1. D019 V3Sn (space group P63/mmc): SevenNet-0 (machine-learned potential) volume 15.6 Å³/atom [measured: volume = 15.99 Å³/atom (diffraction)]